DFT results

When orthorhombic Ni2Sc2Si (space group #71) is calculated with DFT-LDA, the density of states within about 0.2 eV of the Fermi energy is 0.784 states/eV per atom. When orthorhombic La2Mg (space group #63) (+0.5% biaxial strain parallel to (001)) is calculated with DFT (r2SCAN), the density of states within about 0.2 eV of the Fermi energy is 1.114 states/eV per atom, the strain energy E_s is 0.267 meV atom⁻¹ and the average in-plane stress (tensile positive) is 0.277 GPa. When Sr2CaZn3 (space group P4/mmm) is calculated with OFR2, the density of states within about 0.2 eV of the Fermi energy is 0.732 states/eV per atom. Measurements on AuTi (Pmma) find an ordered moment of 0.15 μB (for Ti, at 2 K, by neutron diffraction, on a polycrystal). When B19 AuTi martensite (-2% biaxial strain parallel to (100)) is calculated with DFT (r2SCAN), the density of states within about 0.2 eV of the Fermi energy is 0.724 states/eV per atom, the average Fermi velocity is 3.702 10⁵ m/s, the electron spin polarization in an energy window around E_F is 20.19 %, the largest single-site spin moment (m_max) is 0.957 μB, the strain energy E_s is 12.61 meV atom⁻¹ and the average in-plane stress (tensile positive) is -6.331 GPa. We ran hybrid DFT (HSE06) on tetragonal PdMg2 (space group #140) (remark: doubtful) and found that its density of states within about 0.2 eV of the Fermi energy is 0.184 states/eV per atom. We ran r²SCAN+D3(BJ) on trigonal VHfSe3Te (space group #156) (using the HfSnSe3Te cell parameters) and found that its density of states within about 0.2 eV of the Fermi energy is 0.499 states/eV per atom, its electron spin polarization in an energy window around E_F is 73.60 % and its largest single-site spin moment (m_max) is 1.685 μB. We ran DFT (r2SCAN) on La2PdAgGe2 (space group P-6m2) and found that its density of states within about 0.2 eV of the Fermi energy is 0.528 states/eV per atom, its ħω_p (directional average) is 3.028 eV, its ω_p (basal plane) is 3.641 eV, its c-axis Drude plasma frequency is 0.996 eV, its direction-averaged ρλ is 27.66 10⁻¹⁶ Ω m² and its in-plane ρ_0 × λ (⊥ c) is 19.19 10⁻¹⁶ Ω m². When Ta2Co (space group I4/mcm) (-3% biaxial strain in the (001) plane) is calculated with BEEF-vdW, the density of states within about 0.2 eV of the Fermi energy is 0.846 states/eV per atom, the strain energy E_s is 39.83 meV atom⁻¹ and the average in-plane stress (tensile positive) is -13.94 GPa. When rhombohedral Zn2RhBa (space group #166) is calculated with DFT (PBEsol), the density of states within about 0.2 eV of the Fermi energy is 0.521 states/eV per atom, the Hill-averaged shear modulus G_H is 16.03 GPa, the Young's modulus (Voigt–Reuss–Hill average) is 44.21 GPa, the elastic modulus C11 is 128.7 GPa, the elastic modulus C12 is 64.52 GPa and the elastic modulus C13 is 24.80 GPa. We ran DFT-LDA on cubic GaZnScCa (space group #216) and found that its density of states within about 0.2 eV of the Fermi energy is 0.545 states/eV per atom and its average Fermi velocity is 4.075 10⁵ m/s. When tetragonal In2Zn (space group #140) (using the AgIn2 cell parameters) is calculated with DFT (PBEsol), the density of states within about 0.2 eV of the Fermi energy is 0.380 states/eV per atom, the ħω_p (directional average) is 8.966 eV, the ω_p (basal plane) is 8.938 eV, the c-axis Drude plasma frequency is 9.023 eV, the direction-averaged ρλ is 8.473 10⁻¹⁶ Ω m² and the in-plane ρ_0 × λ (⊥ c) is 8.488 10⁻¹⁶ Ω m². When tetragonal ZnIrCa2C (space group #123) is calculated with HSEsol, the density of states within about 0.2 eV of the Fermi energy is 0.313 states/eV per atom. We ran hybrid DFT (HSE06) on tetragonal In3CdBa (space group #119) and found that its density of states within about 0.2 eV of the Fermi energy is 0.271 states/eV per atom. We ran r²SCAN+SOC on orthorhombic Al3Pt5 (space group #65) and found that its density of states within about 0.2 eV of the Fermi energy is 0.308 states/eV per atom. When cubic Y3MgS (space group #221) is calculated with DFT (r2SCAN), the density of states within about 0.2 eV of the Fermi energy is 0.640 states/eV per atom. We ran rev-vdW-DF2 on AlB2-type HfB2 (space group #191) and found that its density of states within about 0.2 eV of the Fermi energy is 0.099 states/eV per atom. When tetragonal W3Si4 (space group #139) is calculated with optB88-vdW, the density of states within about 0.2 eV of the Fermi energy is 0.180 states/eV per atom. When tetragonal IrBa2O4 (space group #139) (+1% biaxial strain parallel to (110)) is calculated with DFT (PBEsol), the density of states within about 0.2 eV of the Fermi energy is 0.519 states/eV per atom, the strain energy E_s is 1.962 meV atom⁻¹ and the average in-plane stress (tensile positive) is 2.034 GPa. When tetragonal PtIr2Ti3 (space group #123) is calculated with hybrid DFT (HSE06), the density of states within about 0.2 eV of the Fermi energy is 0.642 states/eV per atom, the Hill-averaged shear modulus G_H is 94.31 GPa, the Young's modulus (Voigt–Reuss–Hill average) is 250.2 GPa, the elastic modulus C11 is 409.7 GPa, the elastic modulus C12 is 154.8 GPa and the elastic modulus C13 is 161.6 GPa. When hexagonal FeMn5 (space group #189) (under +1.12% shear between [11-20] and [1-100]) is calculated with optB88-vdW, the density of states within about 0.2 eV of the Fermi energy is 1.292 states/eV per atom. We ran AM05 on Pt5Cu4 (space group I4/mmm) and found that its density of states within about 0.2 eV of the Fermi energy is 0.964 states/eV per atom. When Nb6Cu3Ag (space group Amm2) is calculated with DFT (r2SCAN), the density of states within about 0.2 eV of the Fermi energy is 0.581 states/eV per atom. When trigonal HfSeTe (space group #156) is calculated with r²SCAN+D3(BJ)-ATM+SOC, the density of states within about 0.2 eV of the Fermi energy is 0.193 states/eV per atom. When tetragonal GaMoW (space group #107) is calculated with DFT (r2SCAN), the density of states within about 0.2 eV of the Fermi energy is 0.779 states/eV per atom, the average Fermi velocity is 3.748 10⁵ m/s, the ħω_p (directional average) is 5.272 eV, the ω_p (basal plane) is 4.863 eV, the c-axis Drude plasma frequency is 6.007 eV and the direction-averaged ρλ is 9.077 10⁻¹⁶ Ω m².